Simulation summary

DFT (PBEsol) predicts that ordered Sr₀.₅Ca₀.₅Cd [Amm2] has a volume of 31.3 Å³/atom. DFT (PBEsol) predicts that Al3 Fe2 [P3̄m1] has a volume of 14.0 Å³/atom. optB88-vdW gives As1 B1 In1 N1 [Amm2] a volume of 20.0 Å³/atom. MACE-MPA-0 (machine-learned potential) gives C3 N1 V6 [R3] a volume of 10.1 Å³/atom. r2SCAN meta-GGA predicts that Ca2MgZnGa4Al2 [C222] has a volume of 20.0 Å³/atom. r2SCAN meta-GGA gives Ga1 P1 S1 Se3 [P1] (biaxially strained by +1% in the (001) plane) a volume of 26.1 Å³/atom. Experiment gives Cu3SbS4 (I-42m) a volume of 19.55 Å³/atom (diffraction). r2SCAN meta-GGA gives Cu3SbS4 [P-43m] a volume of 19.4 Å³/atom. HSE06 hybrid DFT predicts that CdMg4S2Se3 [Imm2] has a volume of 25.3 Å³/atom. In experiments on unstrained NiSi (Pnma), the volume is 12.10 Å³/atom (diffraction). DFT (PBEsol) gives B20 NiSi [P213] (-1% biaxial strain in the (001) plane) a volume of 11.1 Å³/atom. r2SCAN meta-GGA gives LiZrPdIn [F-43m] a volume of 17.2 Å³/atom. HSE06 hybrid DFT predicts that Al1 Zn2 [Cmcm] has a volume of 16.4 Å³/atom. N12 gives Au3 Cu1 I4 [P4̄3m] a volume of 31.8 Å³/atom. WC predicts that B1 Cu1 Hg2 Se4 [I4̄] has a volume of 22.1 Å³/atom. PET-MAD-S 1.6 (machine-learned potential) gives ordered SnS₀.₂₅Se₀.₂₅Te₀.₅ [R3̄m] a volume of 29.2 Å³/atom. PET-OMAD-S (machine-learned potential) predicts that ordered Sn₀.₁₂₅Si₀.₈₇₅C [F4̄3m] has a volume of 11.0 Å³/atom. r2SCAN meta-GGA gives KAu2PSe4 [I222] a volume of 28.5 Å³/atom. r²SCAN+SOC gives Ge1 Pd5 [C2/m] a volume of 14.9 Å³/atom. In the lab, unstrained Cu1 O3 Sr2 (Immm) shows a volume of 14.54 Å³/atom (diffraction). HSE06 hybrid DFT gives Cu1 O3 Sr2 [Immm] (biaxially strained by -1% in the (010) plane) a volume of 14.3 Å³/atom. rVV10 predicts that P3Cl [Cmc21] has a volume of 21.4 Å³/atom. HSE06 hybrid DFT gives Ca2Ga2Al2Se3S5 [P1] a volume of 24.2 Å³/atom. PET-MAD-S 1.6 (machine-learned potential) predicts that Cl4 Cs3 Fr3 H2 [C2/m] has a volume of 40.3 Å³/atom. PET-OMat-S (machine-learned potential) predicts that Au5 Ta1 [Amm2] has a volume of 17.7 Å³/atom. As measured, Co1 Si2 (Fm-3m) has a volume of 12.87 Å³/atom (diffraction). r2SCAN meta-GGA predicts that Co1 Si2 [Cmce] has a volume of 12.2 Å³/atom. HSE06+D3(BJ) predicts that Pt2 Se6 Ti1 [P3̄m1] (at p = 8 GPa) has a volume of 18.1 Å³/atom.